According to r²SCAN, K2CS3 (C2/c, no. 15) has a formation energy of -0.64 eV/atom. At the r²SCAN level, URuAl (P-62m, no. 189) shows a formation energy of -0.47 eV/atom. According to HSE, Ca2HgSb2 (Cmc21) has a formation energy of -0.85 eV/atom. At the GGA-PBE level, Sb6O13 (Cm, no. 8) shows a formation energy of -1.26 eV/atom. Experimentally, Sb6O13 (Fd-3m) has a formation enthalpy of -2806.8 kJ/mol (298 K). At the r²SCAN level, KNaPd (P63/mmc, no. 194) shows a formation energy of 0.10 eV/atom. According to r²SCAN, Li2Ca (P6/mmm, no. 191) has a formation energy of 0.05 eV/atom. Measurements on Li2Ca (P63/mmc) find a formation enthalpy of -8.701 kJ/mol (solution calorimetry in liquid Sn). At the r2SCAN+rVV10 level, CdPoO3 (Cc, no. 9) shows a formation energy of -1.21 eV/atom. At the GGA-PBE level, RbAlSiO4 (P63, no. 173) shows a formation energy of -2.76 eV/atom. According to r²SCAN, RhPd3PtZn5 (R3m, no. 160) has a formation energy of -0.59 eV/atom. At the r2SCAN+D3 level, Mg2O(OH)2 (P-3m1) shows a formation energy of -2.20 eV/atom. According to r2SCAN+rVV10, Ba2ScHO3 (I4mm, no. 107) has a formation energy of -2.86 eV/atom. According to r²SCAN, V2Sb (I4/mmm, no. 139) has a formation energy of -0.28 eV/atom. At the r²SCAN level, Nb2CH (P3m1, no. 156) shows a formation energy of -0.56 eV/atom. According to r²SCAN, Os2SbAsTe2 (P21, no. 4) has a formation energy of -0.18 eV/atom. At the r²SCAN level, Cs2Cu3HfF12 (R-3m, no. 166) shows a formation energy of -2.77 eV/atom. According to r2SCAN+rVV10, scheelite LiYF4 has a formation energy of -4.09 eV/atom. According to r²SCAN, ordered Rb0.5K0.5Na2P (P4/mmm, no. 123) has a formation energy of -0.39 eV/atom. According to r2SCAN+rVV10, LaThPSe3 (P21/m, no. 11) has a formation energy of -1.91 eV/atom. At the r2SCAN+D4 level, YCuS2 (P21/c, no. 14) shows a formation energy of -1.62 eV/atom. According to r2SCAN+rVV10, Ni2FeTaO6 (R3) has a formation energy of -2.01 eV/atom. According to r²SCAN, TaOsAs (Pnma) has a formation energy of -0.17 eV/atom. According to r2SCAN+rVV10, Ca2Lu2S5 (Cm, no. 8) has a formation energy of -2.38 eV/atom. According to r2SCAN+rVV10, MgInAlTe4 (I-4, no. 82) has a formation energy of -0.65 eV/atom. According to r2SCAN+rVV10, NaLaCl4 (P3, no. 143) (NM calculation) has a formation energy of -2.62 eV/atom.